- PdAg3 (#221): RPBE computed E_gap 0.00 eV
- AlGa3AsSb3 (#160), neutral antimony on the arsenic site, 32-atom cell, from the pure elements: DFT (PBEsol) (remark: doubtful) E_f 0.38 eV
- AlNi2As (#26), (010) surface, 17.0 Å film: MACE-MPA-0 (machine-learned potential) E_surf 0.88 J m⁻²
- WTaS4, isolated sheet: DFT (r2SCAN) work function 6.00 eV
- Mo2W2S7Se (#8), substitutional chlorine on the sulfur site (site 4 of 7), 1 in 14: DFT (r2SCAN) (remark: doubtful: it includes the strain energy of another functional's geometry) energy of substitution 1.45 eV
- BiSbSe2Te, isolated sheet: HSE06@PBE E_vac − E_CBM 4.46 eV
- In4TeSeS2 (#156): r2SCAN+D3(BJ)-ATM mh* (harmonic average over directions) 0.355 m₀, GH 14.90 GPa, Hill Young's modulus EH 37.53 GPa, elastic stiffness coefficient c11 70.18 GPa, elastic stiffness coefficient c12 23.31 GPa, elastic stiffness coefficient c13 11.35 GPa
- cubic SrZrO3 (Pm-3m): DFT (PBE) unit cell dimension a 4.175 angstrom, crystallographic density Dx 5.176 g/cc, ⟨dNN⟩ 2.260 angstrom, average nearest-neighbor distance around Sr (CN = 12) 2.952 angstrom; vs measured: a = 4.154 Å (cubic perovskite), density 5.48 g/cm³ (cubic, theoretical density)
- beta-H2NiO2, isolated sheet, 1 layer: PW91 E_vac − E_CBM 1.56 eV
- CdAs2O6 (#162), neutral vacancy on the oxygen sublattice, 27-atom cell, from the pure elements: DFT (PBEsol) E_f 3.69 eV
- TiWSi2 (#187): DFT (r2SCAN) DOS within ~0.4 eV of EF 0.463 states/eV per atom
- Al2CuNi (#44): DFT (PBEsol) formation energy per atom -0.32 eV/atom
- LaGeSi (#119), (100) surface, 8.6 Å film: DFT (PBE) E_surf 0.89 J m⁻²
- scheelite-type PbWO4 (I41/a), (001) surface, 12.3 Å film: DFT (LDA) (remark: doubtful: it includes the strain energy of another functional's geometry) E_surf 0.42 J m⁻²
- IrWO4 (#14): MACE-MPA-0 (machine-learned potential) (remark: without LO-TO splitting) highest Γ-point phonon frequency 580 1/cm
- GeCr2SiTe6 (#146), isolated sheet, 1 layer: r2SCAN+rVV10 maximum spin magnetic moment on a single atom 3.230 μB
- TiYGe (#129), (100) surface, 10.0 Å film: DFT (r2SCAN) work function 3.70 eV
- CuPt3Al12 (Im-3m): PET-OMat-S (machine-learned potential) GH 24.87 GPa, Hill Young's modulus EH 70.06 GPa, highest phonon frequency at q = 0 for the cell used in the calculation 355.8 1/cm, energy relative to the composition-weighted average of CuAl3 and PtAl3 in their Pm-3m forms 4.619 meV/atom, ν_VRH 0.408, isotropic aggregate VP 4.897 km/s
- fcc Cu, (110) surface, 11.3 Å film: DFT (PBEsol) work function 4.50 eV; vs measured: work function 4.48 eV (single crystal, (110) face, photoelectric yield)
- ScSbSe2S, isolated sheet: DFT (PBE) (remark: doubtful) IP 4.95 eV
- GeSb2Te4 (#160): PET-OMat-S (machine-learned potential) (remark: doubtful: it includes the strain energy of another functional's geometry) formation energy per atom -0.10 eV/atom; vs measured: GeSb2Te4 (layered tetradymite-like, R-3m): formation enthalpy -79.14 kJ/mol (298 K, silver-saturated, extrapolated from 455-505 K, EMF of galvanic cells)
- InAu2Bi (P-6m2), Al substituting for In, 1 in 8: RPBE (remark: doubtful) DOS within ~0.4 eV of EF 0.350 states/eV per atom
- Ti2LaKO6 (#123): DFT (PBEsol) computed largest gap near EF 1.819 eV, computed energy separation between the highest filled and lowest empty states 1.819 eV
- TiPdNi2Si4 (Pm), Al substituting for Si (site 3 of 4), 6.25% Al: LAK DOS within ~0.4 eV of EF 0.507 states/eV per atom
- PtNi (#187): MEAM (force field) V/N 13.2 Å³/atom
- orthorhombic PdS2 (#61), isolated sheet, 1 layer: DFT (r2SCAN) IP 5.81 eV
- Ca2P (#166), (11-20) surface, 18.7 Å film: DFT (PBE) work function 2.94 eV
- In4SeS3 (R3m): MACE-MPA-0+D3(BJ) (machine-learned potential) (remark: doubtful: the cell and its end members may not have kept one structure) energy relative to the composition-weighted average of InSe and InS in their R3m forms 8.814 meV/atom
- MoWB (#156), neutral interstitial boron, 27-atom cell, from the pure elements: PET-OMAD-S (machine-learned potential) E_f -0.28 eV
- CuPt-ordered In0.5Ga0.5P: rSCAN computed E_gap 1.05 eV; vs measured: band gap 1.85 eV (CuPt-ordered, 298 K, ordered alloy, smallest gap observed)
- ferroelectric NaNO2, (010) surface, 10.8 Å film: LAK computed E_gap 2.41 eV; vs measured: bulk NaNO2 (Imm2): optical gap 3.22 eV (77 K, optical absorption onset)
- thenardite (Na2SO4) (#70), (010) surface, 4.9 Å film: rSCAN (remark: doubtful: it includes the strain energy of another functional's geometry) E_surf 0.36 J m⁻²